First-principles data

## InAl4N3As2 in I-4m2
r²SCAN results
remark: without LO-TO splitting
highest zone-center phonon: 630 cm-1

## ZnMg3S3Se in R3m
GGA-PBEsol results
formation energy: -1.2 eV/atom

## Na2RuClBr5 in I4mm
PBEsol+SOC results
density of states within about 0.2 eV of the Fermi level: 0.515 states/eV per atom
largest spin moment on one atom: 1.326 μB
largest orbital moment on one atom, in size: 0.165 μB

## CaRhAlSi2 in I-4m2
MACE-MPA-0 (machine-learned potential) results
formation energy: -0.7 eV/atom

## KNO2 in Amm2
r²SCAN results
calculated smallest direct gap: 2.617 eV

## NiRu3Cu8 in P-3m1, on the lattice of Co3NiCu8
HSEsol results
density of states within about 0.4 eV of the Fermi level: 0.372 states/eV per atom

## GaCl2Br in C2/m, at 4.5 GPa
r2SCAN+D3(BJ) results
remark: without LO-TO splitting
highest zone-center phonon: 453 cm-1

## AgBS2 in C2/c, -1% biaxial strain in the (001) plane
MS1 results
calculated band gap: 1.9 eV

## Li2O in Fm-3m, +3% uniaxial strain along [001]
PBEsol+D3(BJ) results
lowest optical phonon at the zone centre (negative if imaginary): 470.9 cm⁻¹

## Ru5Ni in P-6m2
r²SCAN results
remark: without LO-TO splitting
highest zone-center phonon: 267 cm-1

## 2H-ScCuO2 in P63/mmc, -2% [0001] uniaxial strain
TASK results
calculated band gap: 3.0 eV
experiment: unstrained ScCuO2 (phase not stated): band gap = 3.5 eV

## Ru in Pm-3n
GGA-PBEsol results
remark: without LO-TO splitting
highest zone-center phonon: 333 cm-1

## Hf2GaN in P63/mmc, +1.5% uniaxial strain along [1-100]
r²SCAN results
lowest optical phonon at the zone centre (negative if imaginary): 58.28 cm⁻¹

## Mo2NiSi2 in P4/mbm
r²SCAN results
volume: 13 Å³/atom

## ZrNi2Si2 in I4/mmm, (110)-plane biaxial strain: -0.75%
HSE12s results
calculated band gap: 0.0 eV

## Be2CdZnTe2Se2 in Pmm2
HISS results
calculated smallest direct gap: 2.430 eV

## SrMgGaGe2 in I-4m2
GGA-PBEsol results
lowest optical phonon at the zone centre (negative if imaginary): 85.00 cm⁻¹
resistivity from phonons at 300 K (in the basal plane): 59.37 μΩ cm
resistivity from phonons at 300 K (along c): 15.62 μΩ cm
electron-phonon coupling constant λ: 0.564
electrons' mean free path at 300 K: 6.158 nm

## ZnCdO2 in P4/mmm, +3.6% [001] uniaxial strain
PBEsol+U results
volume: 11 Å³/atom

## AgPO3 in C2/m
GGA-PBEsol results
remark: doubtful
hole mass (harmonic mean over directions): 1.109 m_e

## Hg2Cd4S3Se3 in P3m1
sX-LDA results
calculated band gap: 0.7 eV

## Mo3Cr in Immm, +2% (001) biaxial strain, out-of-plane dimension fixed
SevenNet-0 (machine-learned potential) results
remark: doubtful: it relaxed to a cell whose proportions differ from the given one's by over 8%
lowest optical phonon at the zone centre (negative if imaginary): 97.76 cm⁻¹

## scheelite-type ScVO4 in I41/a, +1.5% biaxial strain in the (001) plane, other dimensions held
vdW-DF2 results
calculated smallest direct gap: 2.158 eV
experiment: unstrained ScVO4 (I41/amd): optical gap = 3.49 eV (77 K, lowest band of the luminescence excitation spectrum)

## PtNi5 in P-6m2, in the unit cell of CoNi5
GGA-PBEsol results
magnetic moment: 0.6 μB/atom

## PdCuSc2 in Fm-3m
vdW-DF2 results
density of states within about 0.2 eV of the Fermi level: 0.828 states/eV per atom
mean Fermi velocity: 4.341 10⁵ m/s

## InB3AsBi3 in Amm2
HISS results
remark: doubtful: the gap is so narrow that the bands may be inverted
hole mass (harmonic mean over directions): 0.066 m_e

## Al5N2P3 in R3m
LAK results
remark: doubtful: it includes the strain energy of another functional's geometry
formation energy: -0.7 eV/atom

## YAgTe2 in P3m1
PET-OMAD-S (machine-learned potential) results
mean lattice thermal conductivity at 300 K: 1.055 W/(m K)
lattice thermal conductivity across the c axis at 300 K: 1.233 W/(m K)
lattice thermal conductivity along the c axis at 300 K: 0.699 W/(m K)
mean lattice thermal conductivity at 300 K with a single isotope of each element: 1.057 W/(m K)

## LuAgO in P4/nmm
BLYP results
formation energy: -2.1 eV/atom

## Zr2NbCo2 in Immm
MACE-MPA-0 (machine-learned potential) results
formation energy: -0.2 eV/atom

## δ-WN in P-6m2
r²SCAN results
remark: without LO-TO splitting
highest zone-center phonon: 476 cm-1

## MgTa3B8 in P6/mmm
r²SCAN results
density of states within about 0.4 eV of the Fermi level: 0.235 states/eV per atom

## Ti2CAs in P63/mmc
HISS results
calculated band gap: 0.0 eV